We ran TPSS on IrRhCo2 (Cm) (+2% uniaxial strain along [010]) and found that its total magnetic moment per atom is 0.74 μ_B/atom.
When vacancy-ordered double perovskite cesium hexachloroplumbate(IV) (at 3 GPa) is calculated with PW91, the average volume per atom is 28.8 Å³ per atom. Experimentally, Cs2PbCl6 (Fm-3m) at ambient pressure has a volume of 31.38 Å³/atom (diffraction).